Calculated properties

Formula	Space group	System	Theory	Remark	Calculated bandgap [eV]	experiment
NaK2Cl3	P-3m1, #164	P-3m1 order with 33% unlike pairs	HSE06@PBE	-	6.23	-
CoPdBiAs	Pmm2	-	WC	-	0.00	-
ilmenite-type sodium metaniobate	R-3, #148	-	GGA-PBEsol	-	4.11	NaNbO3 (Pbcm): band gap 3.78 eV (295 K, spectroscopic ellipsometry)
strontium magnesium tungstate	I4/m, #87	-1% biaxial strain in the (001) plane	HSE06@PBE	-	4.85	unstrained Sr2MgWO6 (I4/m): optical gap 3.6 eV (at room temperature, from the onset of optical absorption)
Ni3PtGe4	Pm, #6	-1% biaxial strain in the (100) plane	GGA-PBE	-	0.00	-
Si2GeSn	P-6m2, #187	-	LDA	-	0.00	-
InPO3	R32	-	GGA-PBE	-	1.09	-
AsP	Cmc2_1, #36	-	PW91	doubtful: the gap is so narrow that the bands may be crossed or inverted	0.12	AsP (alloy, Cmce): band gap 0.23 eV (FTIR absorption)